Simulation summary

Q: What does DFT (LDA) give for eulytite-type BGO?
A: The cell volume per atom is 14.6 A^3/atom.
Experimentally, it has a volume of 15.34 Å³/atom (diffraction).

Task: estimate the vdW-DF3-opt2 result for Sr in Fm-3m.
Answer: cell volume per atom 51.8 A^3/atom
In the lab, it shows a volume of 56.32 Å³/atom (diffraction).

Task: estimate the PBE0 result for chernovite (yttrium arsenate).
Answer: a-axis lattice constant 7.067 Å and unit cell dimension c 6.286 Å
Experiment gives it a = 7.039, c = 6.272 Å (chernovite, single crystal).

Task: estimate the DFT-PBE result for A15 Mo3Si in Pm-3n.
Answer: cell volume per atom 14.8 A^3/atom
Measurements on it find a volume of 14.64 Å³/atom (diffraction).

Q: What does revPBE give for Th3Si2 (thorium silicide) in P4/mbm?
A: The cell volume per atom is 25.9 A^3/atom.
Measurements on Th3Si2 (P4/mbm) find a volume of 25.50 Å³/atom (diffraction).

Task: estimate the DFT-HSE06 result for half-Heusler ErPdBi.
Answer: second-order elastic constant C33 140 GPa, second-order elastic constant C44 47.5 GPa and second-order elastic constant C66 47.5 GPa

Task: estimate the revPBE result for alabandite (manganese(II) sulfide).
Answer: Mn spin magnetic moment m_s 4.17 μB
In experiments on it, the ordered moment is 5 μB (α, for Mn, 4.2 K).

Task: estimate the r2SCAN+rVV10 result for rhombohedral Bi2Se3 in R-3m.
Answer: K_0 34 GPa
In the lab, it shows a bulk modulus of 53 GPa (rhombohedral tetradymite, 300 K, high-pressure powder XRD).

Task: estimate the QSGW result for rutile MgF2 in P42/mnm (on the r2SCAN structure).
Answer: theoretical minimum direct energy gap 14.87 eV
In experiments on it, the band gap is 12.4 eV (reflectance).

Task: estimate the revPBE result for A15 vanadium-gallium.
Answer: V spin magnetic moment m_s 0.24 μB

Task: estimate the PBE+U result for coulsonite (FeV2O4).
Answer: rigidity modulus μ of the isotropic aggregate 57.3 GPa, E_iso 154 GPa and orientation-averaged Poisson's ratio 0.341

Task: estimate the RPBE result for A15 trichromium silicide.
Answer: net magnetization 0.00 μB per atom

Task: estimate the DFT-PBEsol result for A15 Mo3Al in Pm-3n.
Answer: formation energy per atom -0.24 eV per atom

Task: estimate the rVV10 result for double perovskite cesium sodium iron chloride in Fm-3m (remark: without LO-TO splitting).
Answer: ω_max(Γ) 282 cm⁻¹
As measured, Cs2NaFeCl6 (Fm-3m) has a highest zone-centre phonon of 299.7 cm⁻¹ (single crystal, 110 K, polarised Raman scattering).

Task: estimate the vdW-DF-cx result for rutile GeO2 in P42/mnm.
Answer: rigidity modulus μ of the isotropic aggregate 130 GPa, E_iso 328 GPa, orientation-averaged Poisson's ratio 0.261, second-order elastic constant C11 288 GPa, second-order elastic constant C12 178 GPa and second-order elastic constant C13 164 GPa
Experiment gives GeO2 (P42/mnm) a shear modulus of 150.8 GPa (rutile structure, 298 K, isotropic average), a Young's modulus of 378 GPa (tetragonal), a Poisson's ratio of 0.256 (rutile, 293 K, Hill average of single-crystal elastic constants, ultrasonic pulse), a C11 of 337.2 GPa (single crystal, ultrasonics), a C12 of 188.2 GPa (single crystal, ultrasonics) and a C13 of 187.4 GPa (rutile structure, 298 K).

Q: What does PBE+D3 give for dysprosium vanadate in I41/amd?
A: The a-axis lattice constant is 7.140 Å and the unit cell dimension c is 6.283 Å.
Experiment gives DyVO4 (I41/amd) a = 7.135, c = 6.288 Å (diffraction).

Task: estimate the OFR2 result for cotunnite-type PbBr2 in Pnma.
Answer: a-axis lattice constant 7.970 Å, b lattice parameter 4.687 Å and unit cell dimension c 9.592 Å
In the lab, PbBr2 (Pnma) shows a = 8.068, b = 4.767, c = 9.466 Å (diffraction, on the paper's own axes).

Task: estimate the rVV10 result for FeBr2 in P-3m1 (remark: in its own antiferromagnetic order).
Answer: net magnetization 0.00 μB per atom
Experiment gives it a saturation moment per atom of 1.416 μB (in a saturating field, 4.2 K, magnetization above the metamagnetic transition at 3.15 T).

Task: estimate the an optimally tuned hybrid with spin-orbit coupling result for anduoite (ruthenium diarsenide) (structure relaxed at the r²SCAN level).
Answer: theoretical minimum direct energy gap 1.14 eV

Task: estimate the r2SCAN0 result for fluorite-type LaH2 in Fm-3m.
Answer: cell volume per atom 15.2 A^3/atom
In the lab, LaH2 (Fm-3m) shows a volume of 15.17 Å³/atom (diffraction).

Q: What does vdW-DF3-opt2 give for Ba2In2Se5 (barium indium selenide) in Pbca?
A: The theoretical minimum direct energy gap is 1.28 eV.

Task: estimate the RPBE result for NaV2O4 (sodium vanadium oxide) in C2/c.
Answer: V spin magnetic moment m_s 1.16 μB

Q: What does r2SCANh give for nickel thiophosphate in C2/m?
A: The theoretical bandgap is 2.75 eV.
Experiment gives NiPS3 (C2/m) a band gap of 1.6 eV.

Task: estimate the B3LYP result for galenobismutite (PbBi2S4) (remark: it relaxed far from the starting structure).
Answer: a-axis lattice constant 12.909 Å, b lattice parameter 4.101 Å and unit cell dimension c 15.191 Å
In experiments on PbBi2S4 (Pnma), a = 11.802, b = 4.076, c = 14.569 Å (diffraction, on the paper's own axes).

Task: estimate the DFT (LDA) result for NaSc(SeO3)2 in Pnma.
Answer: formation energy per atom -1.99 eV per atom

Q: What does PBE0 give for Ba4B11O20F in Cmc21 (structure relaxed at the r²SCAN level)?
A: The theoretical minimum direct energy gap is 7.45 eV.

Task: estimate the DFT-r2SCAN result for KAg2SbS3 in P-1.
Answer: cohesive energy 3.12 eV per atom

Task: estimate the G₀W₀@PBE result for K2Au2SnS4 (potassium gold tin sulfide) in P-1 (at the r2SCAN+rVV10 geometry).
Answer: theoretical bandgap 2.98 eV
Measurements on it find a band gap of 2.75 eV (triclinic).

Q: What does PET-MAD, harmonic, on a structure that the potential relaxed and DFT didn't give for NaCl-type lithium iodide?
A: The long-wavelength transverse optical (TO) phonon frequency is 131 cm⁻¹.
When LiI (Fm-3m) is measured, the zone-centre TO phonon is 144 cm⁻¹ (NaCl structure).

Task: estimate the r2SCAN with independent particles and r2SCAN's gap result for cadmium germanium phosphide chalcopyrite (structure relaxed at the r²SCAN level).
Answer: optical dielectric constant 11.1
As measured, it has an electronic permittivity of 9.85 (chalcopyrite).

Task: estimate the vdW-DF-cx result for rhombohedral LaAlO3 in R-3c.
Answer: K_0 194 GPa
In the lab, LaAlO3 (R-3c) shows a bulk modulus of 177 GPa (rhombohedral perovskite, XRD).

Task: estimate the r2SCAN+D4 result for full-Heusler Co2TiGa.
Answer: Co spin magnetic moment m_s 1.15 μB